Simulation summary

| compound | space group | functional | remark | result | lab value |
|---|---|---|---|---|---|
| ZrSnO$_4$ | I-4m2 | GW (G0W0@r2SCAN) | - | theoretical min. direct gap 5.72 eV; spectral weight of the quasiparticle peak at the VBM 0.76; renormalisation factor Z at the conduction-band minimum 0.83; theoretical fundamental gap including spin–orbit effects 5.41 eV; theoretical spin-orbit-corrected direct band-gap energy 5.72 eV | - |
| La2ZrTe5 | Pnma | r2SCAN+rVV10 | - | theoretical min. direct gap 0.59 eV; theoretical fundamental gap including spin–orbit effects 0.42 eV | - |
| Ba$_3$PrInS$_6$ | R-3c | HSE06 hybrid DFT | 4f levels left out | theoretical min. direct gap 3.41 eV | - |
| TlO(OH) | Pmn21 | HSE06 hybrid DFT | - | theoretical min. direct gap 1.17 eV; theoretical fundamental gap including spin–orbit effects 1.14 eV; theoretical spin-orbit-corrected direct band-gap energy 1.15 eV | - |
| NiSnS | P213 | HSE06 hybrid DFT | - | theoretical min. direct gap 0.32 eV; theoretical fundamental gap including spin–orbit effects 0.10 eV; theoretical spin-orbit-corrected direct band-gap energy 0.30 eV | - |
| C6H17NO2P2 | P-1 | HSE06 hybrid DFT | - | theoretical min. direct gap 6.19 eV; theoretical fundamental gap including spin–orbit effects 6.19 eV | - |
| CsFeF$_3$ | Cmmm | r2SCAN+U | - | theoretical min. direct gap 3.36 eV | - |
| Sr$_6$Sb$_3$As | P2$_1$/c | HSE06 hybrid DFT | - | theoretical min. direct gap 1.37 eV; theoretical fundamental gap including spin–orbit effects 1.29 eV; theoretical spin-orbit-corrected direct band-gap energy 1.29 eV | - |
| HoPSe$_4$ | P-1 | HSE06 hybrid DFT | 4f levels left out | theoretical min. direct gap 2.04 eV | - |
| BiO(IO3) | Pca21 | HSE06 hybrid DFT | - | theoretical min. direct gap 3.81 eV; theoretical fundamental gap including spin–orbit effects 3.30 eV; theoretical spin-orbit-corrected direct band-gap energy 3.55 eV | optical gap = 3.13 eV (orthorhombic, powder, indirect, Tauc plot, UV-vis diffuse reflectance) |
| CaUNbO$_6$ | P-31c | HSE06 hybrid DFT | - | theoretical min. direct gap 3.36 eV | - |
| CuZn2IrO6 | P21/c | HSE06 hybrid DFT | - | theoretical min. direct gap 1.23 eV | - |
| YbReSi$_2$O$_7$ | C2 | HSE06 hybrid DFT | - | theoretical min. direct gap 0.87 eV | - |
| Mn$_3$TiO$_8$ | R-3m | HSE06 hybrid DFT | - | theoretical min. direct gap 3.31 eV | - |
| Na5BaCl7 | Cmcm | r2SCAN+rVV10 | - | theoretical min. direct gap 5.60 eV | - |
| Na$_3$PrTm$_2$S$_6$ | C2/m | HSE06 hybrid DFT | 4f levels left out | theoretical min. direct gap 3.55 eV | - |
| SrMg$_2$N$_2$ | P-3m1 | GW (G0W0@r2SCAN) | - | theoretical min. direct gap 3.36 eV; spectral weight of the quasiparticle peak at the VBM 0.75; renormalisation factor Z at the conduction-band minimum 0.81; theoretical fundamental gap including spin–orbit effects 3.35 eV; theoretical spin-orbit-corrected direct band-gap energy 3.35 eV | - |
| TlNpGeO$_5$ | C2/c | HSE06 hybrid DFT | - | theoretical min. direct gap 2.56 eV | - |
| Sr2TiO3F2 | P4/nmm | HSE06 hybrid DFT | - | theoretical min. direct gap 4.71 eV; theoretical fundamental gap including spin–orbit effects 3.96 eV | band gap = 3.36 eV (powder, 295 K, diffuse reflectance) |
| NaLi$_2$TlF$_6$ | R3 | r2SCAN meta-GGA | - | theoretical min. direct gap 3.82 eV; theoretical fundamental gap including spin–orbit effects 3.76 eV | - |
| LiTlCl$_4$ | P-42c | HSE06 hybrid DFT | - | theoretical min. direct gap 3.61 eV; theoretical fundamental gap including spin–orbit effects 3.59 eV; theoretical spin-orbit-corrected direct band-gap energy 3.59 eV | - |
| YbPu(BO$_3$)$_2$ | R-3 | HSE06 hybrid DFT | - | theoretical min. direct gap 1.40 eV | - |
| BiNiPaO$_6$ | P312 | HSE06 hybrid DFT | - | theoretical min. direct gap 2.94 eV; theoretical fundamental gap including spin–orbit effects 2.79 eV | - |
| ScInSnI6 | P312 | HSE06 hybrid DFT | - | theoretical min. direct gap 2.53 eV; theoretical fundamental gap including spin–orbit effects 2.25 eV; theoretical spin-orbit-corrected direct band-gap energy 2.37 eV | - |
| Li$_2$PdP$_2$O$_7$ | Imma | HSE06 hybrid DFT | - | theoretical min. direct gap 2.98 eV; theoretical fundamental gap including spin–orbit effects 2.96 eV | - |
| SrCuScTe$_3$ | P2$_1$/m | r2SCAN+rVV10 | - | theoretical min. direct gap 0.36 eV; theoretical fundamental gap including spin–orbit effects 0.26 eV | - |
| Ho$_3$CuSnS$_7$ | P6$_3$ | HSE06 hybrid DFT | 4f levels left out | theoretical min. direct gap 2.51 eV; theoretical fundamental gap including spin–orbit effects 2.50 eV; theoretical spin-orbit-corrected direct band-gap energy 2.50 eV | - |
| C$_{15}$H$_{20}$Cl$_2$SiZr | P-1 | HSE06 hybrid DFT | - | theoretical min. direct gap 3.89 eV; theoretical fundamental gap including spin–orbit effects 3.84 eV | - |
| wurtzite BeO | - | HSE06 hybrid DFT | - | theoretical min. direct gap 9.58 eV; theoretical fundamental gap including spin–orbit effects 9.58 eV | band gap = 10.5 eV (300 K, average over anisotropy), band gap = 10.6 eV (wurtzite) |
| CsTlF2 | C2/m | HSE06 hybrid DFT | - | theoretical min. direct gap 4.85 eV; theoretical fundamental gap including spin–orbit effects 4.57 eV; theoretical spin-orbit-corrected direct band-gap energy 4.68 eV | - |
| GaAlF$_6$ | R-3 | HSE06 hybrid DFT | - | theoretical min. direct gap 8.93 eV; theoretical fundamental gap including spin–orbit effects 8.92 eV | - |
| BaMoTeO$_5$F$_2$ | P2$_1$/c | r2SCAN meta-GGA | - | theoretical min. direct gap 3.03 eV; theoretical fundamental gap including spin–orbit effects 3.02 eV | - |